Simulation summary

Within DFT (PBEsol), Cd2SeTe [P3m1] is found to have a bulk modulus of 46 GPa.
Within MACE-MPA-0 (machine-learned potential), SnIn3Pd8 [P-6m2] is found to have a bulk modulus of 120 GPa.
Ti5HfN6 [P-1] was studied in MACE-MPA-0 (machine-learned potential), where its bulk modulus equals 249 GPa.
BaAl2 [Fd-3m] (on the lattice of CaAl2) was studied in DFT (PBEsol), where its bulk modulus equals 87 GPa.
Within MACE-MPA-0 (machine-learned potential), Ni3Pt3Mn2 [P4mm] is found to have a bulk modulus of 209 GPa.
Within MACE-MPA-0 (machine-learned potential), SnPtMn [P42/mmc] is found to have a bulk modulus of 113 GPa.
Bi2Mg2Ba [P-3m1] (in the BaMg2Sb2 lattice) was studied in DFT (PBE), where its bulk modulus equals 41 GPa.
Sc2GaAl [Cmmm] was studied in MACE-MPA-0 (machine-learned potential), where its bulk modulus equals 76 GPa.
SnSi5 [P3m1] was studied in DFT (LDA), where its bulk modulus equals 81 GPa.
Within DFT (PBE), rock-salt VC [Fm-3m] is found to have a bulk modulus of 309 GPa.
Sn2AgAu [Pmma] was studied in PET-OMat-S (machine-learned potential), where its bulk modulus equals 66 GPa.
PtCoW6 [P4/mmm] was studied in MACE-MPA-0 (machine-learned potential), where its bulk modulus equals 262 GPa.
Hg3SeTe2 [I-4m2] was studied in DFT (PBEsol), where its bulk modulus equals 45 GPa.
Nb4CN3 [Pm-3m] was studied in DFT (r2SCAN), where its bulk modulus equals 322 GPa.
Within MACE-MPA-0 (machine-learned potential), VZrN2 [P4/mmm] (remark: not the ground state) is found to have a bulk modulus of 230 GPa.
Within PET-OMat-S (machine-learned potential), FeMnP [P4/nmm] is found to have a bulk modulus of 157 GPa.
Within DFT (PBEsol), Ti2LaNaO6 [P4/mmm] is found to have a bulk modulus of 192 GPa.
Ag3Fe3Sb2 [P4mm] was studied in MACE-MPA-0 (machine-learned potential), where its bulk modulus equals 79 GPa.
Sn2ZnMgO6 [R3] was studied in DFT (r2SCAN), where its bulk modulus equals 164 GPa.
CdAg2Au [P3m1] was studied in PET-OMat-S (machine-learned potential), where its bulk modulus equals 86 GPa.
ordered Cd0.625Hg0.375Te [Cm] was studied in PET-OMAD-S (machine-learned potential), where its bulk modulus equals 40 GPa.
FeNbP [F-43m] was studied in DFT (PBEsol), where its bulk modulus equals 230 GPa.
Within SevenNet-l3i5 (machine-learned potential), Cd6SSe5 [R3] is found to have a bulk modulus of 47 GPa.
Sn2Ni3Sb2 [Cm] was studied in MACE-MPA-0 (machine-learned potential), where its bulk modulus equals 96 GPa.
Fe8Mo3Ti [P3m1] was studied in PET-OMat-S (machine-learned potential), where its bulk modulus equals 164 GPa.
Hg2CdS3 [P3m1] was studied in MACE-MPA-0 (machine-learned potential), where its bulk modulus equals 49 GPa.
Within SevenNet-0 (machine-learned potential), WZrN [P3m1] is found to have a bulk modulus of 203 GPa.
Within rigid-ion Morse (force field), ordered Sr0.5Ca0.5O [R-3m] (at 4 gigapascals) is found to have a bulk modulus of 116 GPa.
Measurements on unstrained AlF3 (R-3c) find a bulk modulus of 53.06 GPa (powder, 295 K, diamond-anvil X-ray diffraction). α-AlF3 [R-3c] (in the GaF3 lattice) was studied in PET-OMat-S+D3(BJ) (machine-learned potential), where its bulk modulus equals 26 GPa.
Li3PS2Se2 [P-42m] (Cmm2 configuration, 57% heteroatomic pairs) was studied in PET-OMAD-S (machine-learned potential), where its bulk modulus equals 32 GPa.
Within PET-OMat-S (machine-learned potential), CrWHfN3 [P3m1] (remark: not the ground state) is found to have a bulk modulus of 250 GPa.
Within SevenNet-l3i5 (machine-learned potential), Ag3Sb [Pm-3m] is found to have a bulk modulus of 78 GPa.